First-principles data

- ZrNbMo2Ge2 (P4mm): HSE06 ΔHf -0.46 eV per atom
- CsAlSe2 (C2/c): r2SCAN volume 34.8 Å³ per atom
- NaGaIn2Cl6 (R-3): rev-vdW-DF2 computed lowest direct band-gap energy E_dir 2.858 eV
- SrCu2O2 (I41/amd), uniaxially strained by +2% along [001], zero transverse strain: PBEsol+D3 E_strain 3.834 meV atom⁻¹, uniaxial normal stress (compression negative) 4.321 GPa
- MnFe2Co (R-3m): r2SCAN magnetic moment per atom 2.74 Bohr magnetons per atom
- Ba2Ca2P2O (I4/mmm), same cell size and shape as Ba2Ca2As2O: HSE06 computed bandgap energy 1.32 eV
- Zn2HfO4 (C2/m), +0.5% equibiaxial strain in (010): MACE-MPA-0+D3(BJ) (machine-learned potential) E_strain 0.438 meV atom⁻¹, average in-plane stress (tensile positive) 1.099 GPa
- TiMoReS6 (Cm), under an applied pressure of 3 GPa: rVV10 lowest zone-center optical phonon frequency (negative if imaginary) 113.5 cm^-1
- Sn2S5 (C2/m): PET-MAD-S 1.6 (machine-learned potential) (remark: without LO-TO splitting) highest-frequency Γ mode without LO–TO splitting 457 cm^-1
- A15 Nb3Sb, under an applied pressure of 8 GPa: PBEsol (remark: without LO-TO splitting) highest-frequency Γ mode without LO–TO splitting 269 cm^-1; vs observed: Nb3Sb (Pm-3n) at ambient pressure: highest zone-centre phonon 257 cm⁻¹ (single crystal, 283 K, Raman scattering)
- MgZn3S2Te2 (Amm2): PBEsol+D3(BJ) volume 23.5 Å³ per atom
- Li2Ni3Si (R-3m): RPA@r2SCAN ΔHf -0.25 eV per atom